Calculated properties

Within PET-MAD-S 1.6 (machine-learned potential), HfZr3O8 (Pmm2) (+1% biaxial strain in the (001) plane) is found to have a volume of 11.4 Å³/atom. hcp yttrium (#194) was studied in BLYP, where its volume equals 33.7 Å³/atom. In experiments on it, the volume is 33.01 Å³/atom (diffraction). Within DFT (PBE), Al1 As1 B2 P2 (#119) is found to have a volume of 15.3 Å³/atom. Within DFT (PBE), K1 La1 O6 Zr2 (#123) is found to have a volume of 14.4 Å³/atom. Within r2SCAN meta-GGA, B1 scandium nitride is found to have a volume of 11.5 Å³/atom. When it is measured, the volume is 11.39 Å³/atom (diffraction). Within PBE+D3(BJ), Cd2 Cl3 P3 Zr2 (#12) (uniaxial [001] strain of +2%) is found to have a volume of 22.5 Å³/atom. orthorhombic perovskite barium titanate was studied in DFT (PBE), where its volume equals 13.5 Å³/atom. Measurements on it find a volume of 12.87 Å³/atom (diffraction). Co3 Pt1 (#221) (under an applied pressure of 20 GPa) was studied in DFT (PBEsol), where its volume equals 10.9 Å³/atom. Within PET-MAD-S 1.6 (machine-learned potential), C2 Nb2 S1 Ta2 Te1 (#25) (uniaxial [010] strain of +1%) is found to have a volume of 14.9 Å³/atom. Ag1 Ni1 Pd1 Sn1 (#156) was studied in DFT (PBE), where its volume equals 17.4 Å³/atom. Within PBE+D3(BJ), Al1 As3 Ga2 (#156) is found to have a volume of 23.1 Å³/atom. As2 Ga3 Sb1 (#156) was studied in DFT (PBE), where its volume equals 26.0 Å³/atom. B1 Cl1 N2 Na4 (#123) was studied in DFT (PBEsol), where its volume equals 25.8 Å³/atom. Within PET-OMAD-S (machine-learned potential), As1 Br1 Pb4 Te2 (#1) (Cm-ordered) is found to have a volume of 31.7 Å³/atom. In2BSb3 (Imm2) was studied in PBE+D3(BJ), where its volume equals 28.5 Å³/atom. Within DFT (PBEsol), Ni4 Pd1 Pt3 Si8 (#6) (under an applied pressure of 5 GPa) is found to have a volume of 13.0 Å³/atom. Cd4S2SeTe (P3m1) (P3m1 order with 30% unlike pairs) was studied in MACE-MPA-0 (machine-learned potential), where its volume equals 29.8 Å³/atom. 2H-indium arsenide was studied in DFT (PBE), where its volume equals 29.6 Å³/atom. Experiment gives InAs (F-43m) a volume of 27.79 Å³/atom (diffraction). hafnium tetrachloride (#13) was studied in DFT-LDA, where its volume equals 24.6 Å³/atom. In experiments on it, the volume is 27.35 Å³/atom (diffraction). Within RPBE, TaGe (F-43m) is found to have a volume of 25.7 Å³/atom. Within MACE-MPA-0 (machine-learned potential), RbLiNb2O6 (R32) is found to have a volume of 12.9 Å³/atom. Within GFN1-xTB (tight binding), wurtzite gallium arsenide is found to have a volume of 24.1 Å³/atom. In experiments on GaAs (F-43m), the volume is 22.59 Å³/atom (diffraction). Within r2SCAN meta-GGA, O3-sodium cobalt oxide (#166) is found to have a volume of 9.3 Å³/atom. Within LDA+U, Fe1 Na2 O3 (#36) ((001)-plane biaxial strain: +1%) is found to have a volume of 13.4 Å³/atom.